Computed values

1. ordered Sn0.25Si0.75C in P-43m, [111] axis strained uniaxially by -3.6%: GGA-PBEsol volume 11.3 Å³/atom
2. GaAlN2 in P4/mmm, -0.8% biaxial strain in the (001) plane: WC volume 8.9 Å³/atom
3. beta-Sn in I41/amd, -1% biaxial strain in the (001) plane: GGA-PBE volume 28.0 Å³/atom; vs experiment: unstrained Sn (I41/amd): volume 27.05 Å³/atom (diffraction)
4. CoPtW2 in Pmm2, at 4 GPa: r²SCAN volume 14.0 Å³/atom
5. ordered W0.6Mo0.4Si2 in C2/m, [001] axis strained uniaxially by +1%: PET-OMAD-S (machine-learned potential) volume 13.4 Å³/atom
6. Ga2GeTe4 in I-4m2: GGA-PBEsol volume 26.5 Å³/atom
7. HgPbSeTe in R3m: GGA-PBEsol volume 27.7 Å³/atom
8. NbSi4Ta2Ti in Pmm2: PET-OMAD-S (machine-learned potential) volume 15.4 Å³/atom
9. rock salt lanthanum monotelluride: WC volume 32.8 Å³/atom; vs experiment: volume 33.32 Å³/atom (diffraction)
10. Al8Fe4Gd in I4/mmm, -2.4% isotropic strain within the (001) plane: GGA-PBEsol volume 13.7 Å³/atom
11. CGeSi2 in P-4m2, [110] axis strained uniaxially by +0.8%: PET-OMat-S (machine-learned potential) volume 15.4 Å³/atom
12. Ag in Im-3m: EAM (force field) volume 17.2 Å³/atom; vs experiment: Ag (Fm-3m): volume 16.87 Å³/atom (diffraction)
13. Ge2NiPd3Si2 in Pm, +1% isotropic strain within the (001) plane: MACE-MPA-0 (machine-learned potential) volume 15.0 Å³/atom
14. Al2As3Ga3Sb2 in Imm2: PET-MAD-S 1.6 (machine-learned potential) volume 25.2 Å³/atom
15. ordered Ga1.5Al0.5O3 in Cm, at 4 GPa: GFN1-xTB (tight binding) volume 10.8 Å³/atom
16. cadmium tin arsenide in Aem2: PET-OMAD-S (machine-learned potential) volume 28.1 Å³/atom
17. A15 vanadium-gallium in Pm-3n: CHGNet 0.3.0 (machine-learned potential) volume 13.7 Å³/atom
18. N4VZn4 in P-43m: PET-OMat-S (machine-learned potential) volume 12.0 Å³/atom
19. CuMgSe2 in R3m, [0001] axis strained uniaxially by -2%: PET-OMat-S (machine-learned potential) volume 23.6 Å³/atom
20. LiO15Sr5V4 in R-3m: PBE+U volume 11.9 Å³/atom
21. ordered Hf0.5Zr0.5N in P-3m1: GGA-PBEsol volume 11.6 Å³/atom
22. NiPt3Si4 in Pm, -2.4% isotropic strain within the (001) plane: MACE-MPA-0 (machine-learned potential) volume 14.2 Å³/atom
23. CoFePd in I4mm: GGA-PBEsol volume 12.3 Å³/atom
24. Si6VW2 in C2/m: GGA-PBEsol volume 13.1 Å³/atom